Computed values

3C-SiC [F-43m]
functional: rVV10
cell parameter a: 4.394 Å
experimental value: a = 4.348 Å (cubic)

Bi2O2Se [I4/mmm]
functional: LDA
static k value: 117
experimental value: static permittivity 150 (along c)

RbY(TeO3)2 [Pnma, orthorhombic]
functional: r²SCAN
mean atomic volume: 18 Å³/atom
experimental value: volume 17.90 Å³/atom (298 K, diffraction)

CsVO3 [Pbcm, orthorhombic]
functional: r²SCAN
computed lowest direct bandgap: 3.50 eV

Ta2NiS5 [Cmcm, orthorhombic]
functional: vdW-DF-cx
computed energy band gap: 0.0 eV
experimental value: band gap 0.27 eV (orthorhombic layered Cmcm, single crystal, infrared spectroscopy)

Na3MoO4Cl [P4/nmm]
functional: r2SCAN+rVV10
formation energy from the elements: -2.2 eV per atom

AgAlTe2 [I-42d], on the r2SCAN+rVV10 structure
functional: HSE06
computed lowest direct bandgap: 2.12 eV
experimental value: band gap 2.27 eV

B20 CrSi
functional: optB86b-vdW
formation energy from the elements: -0.3 eV per atom
experimental value: formation enthalpy -60.4 kJ/mol (298 K)

hcp Hf
functional: vdW-DF2
longitudinal wave velocity v_l: 3.70 km/s
transverse speed of sound: 2.02 km/s
Debye temperature θ_D: 234 K
experimental value: longitudinal speed of sound 3840 m/s (polycrystal), transverse speed of sound 2000 m/s (hcp), Debye temperature 252 K (99.96% purity)

Sr2CaWO6 [P21/c]
functional: revTPSS
mean atomic volume: 14 Å³/atom
experimental value: volume 13.84 Å³/atom (293 K, diffraction)

BaTm2ZnO5 [Pnma, orthorhombic]
functional: r2SCAN+D3
remark: of the electrons alone, at long wavelengths
refractive index: 2.05
Δn: 0.0173

tetragonal WSi2
functional: r2SCAN+D4
cell parameter a: 3.202 Å
lattice parameter c: 7.786 Å
experimental value: a = 3.21, c = 7.829 Å (tetragonal)

cubic VN
functional: MS2
cell parameter a: 4.150 Å
experimental value: a = 4.113 Å (rock salt)

ScNi [Pm-3m, cubic]
functional: vdW-DF-cx
cell parameter a: 3.127 Å
experimental value: a = 3.171 Å (polycrystal, X-ray diffraction)

zinc-blende GaAs [F-43m]
functional: r2SCAN+D3
electronic dielectric constant: 11.4
experimental value: electronic permittivity 10.9 (300 K)

rock-salt LaS
functional: vdW-DF-cx
mean atomic volume: 25 Å³/atom
experimental value: volume 24.24 Å³/atom (diffraction)

spinel ZnGa2O4 [Fd-3m]
functional: r2SCAN+D3
remark: the highest polar mode's
ω_TO(Γ): 566 cm⁻¹

portlandite Ca(OH)2
functional: HSE06+D3
computed energy band gap: 6.2 eV

zircon DyVO4
functional: BEEF-vdW
cell parameter a: 7.220 Å
lattice parameter c: 6.343 Å
experimental value: a = 7.143, c = 6.313 Å (zircon)

CsBiGeS4 [P2_1/c, monoclinic]
functional: vdW-DF-cx
formation energy from the elements: -0.7 eV per atom

ilmenite FeTiO3 [R-3]
functional: r2SCAN+D3
incompressibility: 206 GPa
experimental value: bulk modulus 170 GPa (ilmenite)

B1 RbF
functional: r²SCAN
cohesive energy: 3.68 eV per atom
experimental value: cohesive energy 3.68 eV per atom

monoclinic Ga2S3
functional: B3LYP
formation energy from the elements: -0.8 eV per atom
experimental value: formation enthalpy -516.3 kJ/mol, or -1.07 eV/atom (298 K)

Mn3Sn [P6_3/mmc, hexagonal]
functional: r²SCAN
incompressibility: 72 GPa
experimental value: bulk modulus 64.5 GPa (hexagonal kagome, antiferromagnetic, single crystal, 300 K, resonant ultrasound spectroscopy)